DFT results

compound, symmetry, case, method, theoretical E_gap [eV], experiment
MgSbS2Br, C2/m, -, HSE06, 2.57, -
ZnS, R3m, +1.5% biaxial strain in the (0001) plane, SCAN+rVV10, 2.43, "unstrained ZnS (F-43m): band gap = 3.7 eV (295 K, optical transmission)"
lithium nitride (Li3N), "Pm-3m, cubic", +1% uniaxial strain along [001], vdW-DF-cx, 0.75, unstrained Li3N (P6/mmm): band gap = 2.2 eV (300 K)
KLiS, "P6_3/mmc, hexagonal", -, DD-r2SCANH, 4.89, -